DFT results

[GGA-PBEsol] Co2AlSi2 (P-3m1), Ni substituting for Co, 1 in 18: density of states within about 0.4 eV of the Fermi level = 0.306 states/eV per atom
[vdW-DF-cx] TlRbS (C2/m), V_{Tl}[0] defect, 36-atom supercell: net spin moment of the cell = 0.920 μB, largest spin moment on one atom = 0.094 μB
[PET-OMat-S (machine-learned potential)] AlCrHfC (P-6m2), V_{Hf}[0] defect, relative to the pure elements, supercell of 32 atoms: formation energy = 4.09 eV
[r²SCAN] CoRu3NbTi3 (Amm2), Al_{Co} defect, 1 out of 4: density of states within about 0.4 eV of the Fermi level = 0.462 states/eV per atom, spin polarisation near the Fermi level = 21.54 %, net spin moment of the cell = 5.459 μB, largest spin moment on one atom = 1.667 μB
[GGA-PBEsol] Mg5AgZn2 (Fmmm), neutral Mg vacancy (14-fold site), 32-atom cell, from the pure elements: formation energy = 1.28 eV
[GGA-PBEsol] rhombohedral GeTe, Fe_{Ge} defect, x_Fe = 6.25%: net spin moment of the cell = 4 μB, largest spin moment on one atom = 3.083 μB
[HSE06] Ga7Ni5Sc (C2), V_{Ga}[0] defect (next to 7 Ga, 6 Ni and 1 Sc), relative to the pure elements, supercell of 26 atoms (remark: doubtful: it includes the strain energy of another functional's geometry): formation energy = 1.13 eV
[GGA-PBEsol] Hf2ZnIn (P4/mmm): lowest optical phonon at the zone centre (negative if imaginary) = 80.98 cm⁻¹
[GGA-PBEsol] Bi2O2Se (I4/mmm), Te substituting for Se, 1 in 5: theoretical widest gap near the Fermi level = 0.299 eV, theoretical gap between filled and empty levels = 0.299 eV
[r²SCAN] Mg5ZnGa2 (P63/mmc), Au substituting for Mg (4-fold site), 1 in 30: substitution energy = -0.75 eV
[r²SCAN] CuPt2Fe (Pmmm), Ni_{Fe} defect, 1 out of 8: density of states within about 0.4 eV of the Fermi level = 0.520 states/eV per atom, spin polarisation near the Fermi level = 2.85 %, net spin moment of the cell = 2.821 μB, largest spin moment on one atom = 3.527 μB
[MS-PBEl] Ga2BAs3(1 0 0) surface (I-4m2), 7.5 Å thick: ionization potential = 4.59 eV
[HSEsol] Ni2HoGe2 (I4/mmm) (remark: not the ground state): magnetic moment = 0.98 μB/atom
[HISS] NiPt3O8 (R-3m), sheet, layer count 1: ionization potential = 9.37 eV
[r²SCAN] Re2SSeTe2, Po_{S} defect in a sheet, 1 out of 6: substitution energy = 1.49 eV
[r²SCAN] stannite Cu2ZnGeS4 (I-42m), Ag substituting for Cu, 1 in 8: lattice constant a = 5.301 Å, lattice constant c = 10.74 Å, mean distance from the doped site to its 4 nearest neighbours = 2.471 Å, change in volume per atom = 1.914 %
[HISS] HfZrVS6 (P312) (remark: doubtful: the run may have ended in a false, metastable or unconverged electronic or spin state): density of states within about 0.2 eV of the Fermi level = 0.331 states/eV per atom, spin polarisation near the Fermi level = 63.78 %
[r²SCAN+rVV10] CoTi6S2 (P31m), V_{Ti}[0] defect (12-fold site), 27-atom supercell: density of states within about 0.4 eV of the Fermi level = 0.753 states/eV per atom
[r²SCAN+D3(BJ)-ATM] SnCdAg2S3Se (Cm), Zn_{Ag} defect, 1 out of 8: theoretical widest gap near the Fermi level = 0.471 eV, theoretical gap between filled and empty levels = 0.000 eV
[GGA-PBEsol] K2NiF4-type Ca2SiO4(0 0 1) surface, 5.8 Å thick: surface energy = 0.85 J/m2
[rev-vdW-DF2] In3Se4, neutral In vacancy (6-fold site) in a sheet, 28-atom cell, In-rich (remark: doubtful: it includes the strain energy of another functional's geometry): formation energy = 1.06 eV
[HSE06] Ag3PS4 (Pmn21): lattice constant a = 7.752 Å, lattice constant b = 6.882 Å, lattice constant c = 6.595 Å [experiment: a = 7.638, b = 6.853, c = 6.498 Å (single crystal, 296 K, single-crystal XRD, on the paper's own axes)]
[HSE06] alpha-Ta2C (P-3m1), Pb_{Ta} defect, 1 out of 18: substitution energy = 5.36 eV
[PET-OMAD-S (machine-learned potential)] Y2LaMg5 (I4/mmm): shear modulus (Hill average) = 17.89 GPa, Young's modulus (Hill average) = 46.30 GPa, elastic constant C11 = 73.37 GPa, elastic constant C12 = 5.32 GPa, elastic constant C13 = 32.56 GPa, elastic constant C33 = 49.11 GPa